Computed values

compound & space group & case & functional & volume per atom [Å^3/atom] & experiment \\
\hline
ordered Mg₀.₂₅Zn₀.₇₅O & Cm & - & PW91 & 12 & - \\
HfB₁₂ (hafnium dodecaboride) & Fm-3m & - & RPBE & 8 & - \\
ScYAl2O6 & R32 & - & PBEsol & 10 & - \\
ordered Ge₀.₅Si₄.₅C & Pm & - & PET-OMAD-S (machine-learned potential) & 16 & - \\
Li4AgCl5 & I4/mmm & - & vdW-DF-cx & 18 & - \\
HInO2 & Pa-3 & started as P213 & LDA & 9 & HInO2 (Pmn21): volume = 9.80 Å³/atom (diffraction) \\
AuCuSn₂ & P-3m1 & - & PBEsol & 20 & - \\
TiO₂ (titanium dioxide) & P3₁21 & [11-20] axis strained uniaxially by -0.5% & rigid-ion Morse (force field) & 19 & unstrained TiO2 (P42/mnm): volume = 10.39 Å³/atom (300 K, diffraction) \\
Bi₂Cu₃PS₆ & P-3m1 & - & PBEsol & 18 & - \\
Bi₂NbO₆ & Pbca & at p = 5 GPa & r2SCAN & 13 & Bi2NbO6 (Pbca) at ambient pressure: volume = 13.63 Å³/atom (295 K, diffraction) \\
CsO₉SbV₃ & Pmn2₁ & - & PBE+U & 14 & - \\
MgSb2O6 & P42/mnm & - & PBEsol & 11 & volume = 10.97 Å³/atom (diffraction) \\
Co₃Pd₂RuSi₃ & Amm2 & - & PBEsol & 12 & - \\
AlAuO₄Zn & R3m & at p = 8 GPa & PET-OMat-S (machine-learned potential) & 11 & - \\
FSbSe₂Sr & P4/nmm & - & PBE+D3(BJ) & 24 & - \\
ordered W₀.₅Mo₀.₅O₃ & Fm-3m & - & PBE & 14 & - \\